revPBE+D3(BJ) predicts that an ultrathin sheet of ordered CuSe0.5Te0.5 in Pmm2, No. 25 (1-layer-thick film) (remark: doubtful) has a DOS within ~0.2 eV of E_F of 0.373 states/eV per atom.
PBEsol predicts that a (001)-oriented B20-type manganese monogermanide surface (t_film = 7.1 Å) has a computed electronic band gap of 0.0 eV. Experiment gives bulk MnGe (P213) a band gap of 0 eV (a metal, no gap).
SevenNet-0 (machine-learned potential) gives RhCo2 in P-3m1, No. 164 a volume of 12 Å³ per atom.
r²SCAN gives Ga substituting for Si in TiMoSi in Ima2 (1 in 8) a cell parameter a of 4.968 Å, a cell parameter along the b axis of 6.034 Å, a c of 5.960 Å, a mean distance between the dopant and its 10 nearest neighbours of 2.582 Å and a relative change in volume per atom of 0.682 %.
LDA gives CsCl (cesium chloride) in Pm-3m, No. 221 a cell parameter a of 3.967 Å. In the lab, it shows a = 4.118 Å (CsCl type).
r2SCAN+SOC predicts that Cl replacing Se (ClSe) in Sc2O2Se in I4/mmm, No. 139 (1-in-5 replacement) has a ΔE_sub of -0.1 eV.
r2SCAN+D3(BJ) predicts that an ultrathin sheet of MoSSe in Cm, No. 8 (layer count 2) has a cleaving energy of 0.4 J m⁻².
PBE predicts that ordered YSc1.5Al0.5InN4 in Pmm2, No. 25 has an effective mass of electrons of 0.34 m₀.